With WC, we obtain for BAl3P3As (P3m1) an average electron effective mass of 0.20 m_e.
With PET-OMat-S (machine-learned potential), we obtain for ordered Cd$_{0.5}$Hg$_{0.25}$Zn$_{0.25}$S$_{0.25}$Te$_{0.75}$ (No. 38) a volume per atom of 32 Å³ per atom.
With DFT-PBEsol, we obtain for wurtsalt ZnZrN$_2$ (external pressure of 10 GPa) a volume per atom of 12 Å³ per atom.
Calculations on La$_2$IrTe (No. 166) with BEEF-vdW yield a c$_{13}$ of 44.83 GPa, a c$_{33}$ of 96.61 GPa, a c$_{44}$ of 31.09 GPa, a ν$_{VRH}$ of 0.303, a polycrystalline longitudinal sound velocity of 3.478 km/s and a polycrystalline transverse sound velocity of 1.847 km/s.
With DFT (LDA), we obtain for K3AuSeS (R3c) a formation energy per atom of -1.0 eV per atom.
Calculations on Ga$_2$Se$_3$ (No. 109) (-1.2% equibiaxial strain in (001)) with PBEsol+D3(BJ) yield a volume per atom of 26 Å³ per atom. Measurements on unstrained Ga2Se3 (Cc) find a volume of 24.56 Å³/atom (diffraction).
Calculations on BaTeO$_3$ (No. 11) with DFT-PBEsol yield a compression modulus of 49 GPa.
With DFT-PBEsol, we obtain for ordered Ca$_{0.5}$Sr$_{0.5}$F (No. 166) a volume per atom of 22 Å³ per atom.
With MACE-MPA-0 (machine-learned potential), we obtain for MnGa4 (Im-3m) (at 4 GPa) a volume per atom of 17 Å³ per atom.
Calculations on Mg2GeO4 (Imma) (at 16 GPa) with DFT-r2SCAN yield an ε$_s$ of 7.
Calculations on ordered Hf$_{0.5}$Zr$_{1.5}$NiGa$_3$ (No. 160) with DFT-r2SCAN yield an electronic DOS in a window of about ±0.4 eV centered on the Fermi energy of 0.720 states/eV per atom, a highest phonon frequency at q = 0 for the cell used in the calculation of 293.2 cm^-1 and a ΔE$_{mix}$ vs. R$\bar{3}$m Hf$_2$NiGa$_3$ and R$\bar{3}$m Zr$_2$NiGa$_3$ of 0.733 meV atom⁻¹.
With MACE-MPA-0 (machine-learned potential), we obtain for Ni5Ge (Cmmm) (on the lattice of Ni5Si) (remark: without LO-TO splitting) a top zone-centre optical mode of 283 cm^-1.